At the DFT-r2SCAN level, CsAcF4 (cesium actinium fluoride) (space group P4/mmm) (uniaxially strained by +1% along [001]) shows a calculated minimum direct band gap of 6.952 eV.
At the DFT-r2SCAN level, MgZnO2 (magnesium zinc oxide) (space group R3m) (under 4 GPa pressure) shows a calculated minimum direct band gap of 2.280 eV. When MgZnO2 (alloy, P63mc) is measured, the band gap is 4.5 eV (film).
According to r²SCAN+D3(BJ), rhombohedral Bi2Se3 (uniaxially strained by -3% along [0001]) has a calculated minimum direct band gap of 0.448 eV. Measurements on unstrained Bi2Se3 (trigonal layered, R-3m) find a band gap of 0.2 eV (optical measurement).
According to DFT-HSE06, 8H-CSi has a calculated minimum direct band gap of 3.851 eV. Experimentally, CSi (cubic, F-43m) has a smallest direct gap of 6.0 eV (300 K).
According to DSH, HgSSeZn (space group Cc) has a calculated minimum direct band gap of 1.520 eV.
According to MGGAC, Na2O6TeTi (space group R3) (biaxially strained by -2.4% in the (0001) plane) has a calculated minimum direct band gap of 3.930 eV.
According to mBEEF, wurtzite CdSe (space group P63mc) (+1.12% shear strain between [1-100] and [0001]) has a calculated minimum direct band gap of 1.257 eV. Measurements on unstrained CdSe (hexagonal, P63mc) find a band gap of 1.74 eV.
At the DFT-HSE06 level, HfSe2 (space group Pbca) shows a calculated minimum direct band gap of 1.569 eV. Experiment gives HfSe2 (1T, P-3m1) a smallest direct gap of 2.02 eV (reflectivity).
According to DFT-PBEsol, rock-salt MgS has a calculated minimum direct band gap of 3.706 eV.
According to mBJ, MgCdZn3O5 (magnesium cadmium zinc oxide) (space group R3m) has a calculated minimum direct band gap of 2.164 eV.
According to DFT-HSE06, tetragonal SrHfO3 (space group I4/mcm) (+4.5% biaxial strain in the (100) plane, other dimensions held) has a calculated minimum direct band gap of 5.184 eV. As measured, SrHfO3 (Pnma) has a band gap of 6.1 eV (film, spectroscopic ellipsometry).
According to DD-r²SCANH, CdO2Se2Sr2Zn (space group Cm) has a calculated minimum direct band gap of 3.501 eV.
At the QSGW level, ilmenite-type ZnSnO3 (space group R-3) shows a calculated minimum direct band gap of 4.727 eV. Measurements on it find a band gap of 3.7 eV (powder, optical absorption).
According to DFT-r2SCAN, B20 GeRu (uniaxially strained by -3% along [001]) (remark: doubtful: the gap is so narrow that the bands may be crossed or inverted) has a calculated minimum direct band gap of 0.234 eV. In experiments on unstrained GeRu (B20 cubic, P213), the band gap is 0.15 eV (ceramic, electrical resistivity).
At the DFT-HSE06 level, NbRuAs (space group F-43m) shows a calculated minimum direct band gap of 2.520 eV.
According to GW (G0W0 from HSE06), C4CdHgN4SSe3 (space group P1) has a calculated minimum direct band gap of 4.724 eV.